When cubic perovskite BaNbO3 (Pm-3m, #221) is calculated with PBE, the atomic volume is 14.2 A^3/atom. Experiment gives it a volume of 13.18 Å³/atom (diffraction).

We ran LDA on a sheet of SnSc2Te4 and found that its electron affinity (EA) is 4.80 eV.

We ran PBE0 on Al3As2P (P3m1, #156) (pressurized to 2 GPa) and found that its computed bandgap energy is 2.75 eV.

When C2Na2Pd (P-3m1, #164) (ε_biax = +1% in the (0001) plane) is calculated with PBEsol, the lattice strain perpendicular to the (0001) planes is -0.086 %.